DFT results

According to r2SCAN, MgHgBeS3 in Imm2 has a computed direct band gap of 1.983 eV.
According to LMBJ, LaYTl2Te3S in Pm has a computed direct band gap of 1.710 eV.
According to LDA, Cd3Zn2S4Se in R3m has a computed direct band gap of 0.807 eV.
At the AM05 level, MgGeN2 in R-3m ((10-10)-plane biaxial strain: +3%) shows a computed direct band gap of 2.584 eV. As measured, MgGeN2 (Pna21) has a band gap of 4.28 eV (film, optical transmittance).
At the HSE06 level, TiRuIrIn in F-43m (remark: doubtful) shows a computed direct band gap of 0.325 eV.
According to DSH, KRhSSe in R3m has a computed direct band gap of 2.541 eV.
According to CAM-B3LYP, ordered HgS0.125Se0.875 in P3m1 (same cell size and shape as Cd8SSe7) has a computed direct band gap of 2.120 eV.
At the GW (G₀W₀@HSE06) level, AgAlCl3Br in P1 (same cell size and shape as AgGaCl3Br) shows a computed direct band gap of 6.653 eV.
According to HSE06, Hf2SnPtSe8 in P3m1 has a computed direct band gap of 1.679 eV.
According to HSE06, Cd2SiS4 in I-42m (under uniaxial strain of +3% in the [100] direction) has a computed direct band gap of 3.520 eV.
According to GW (G₀W₀@HSE06), SrBi2TiO6 in R3 (at 4 GPa) has a computed direct band gap of 4.179 eV.
At the r2SCANh level, BaZrS3 in R-3c shows a computed direct band gap of 1.795 eV. When BaZrS3 (perovskite, Pnma) is measured, the band gap is 1.73 eV (direct, UV-Vis and photoluminescence).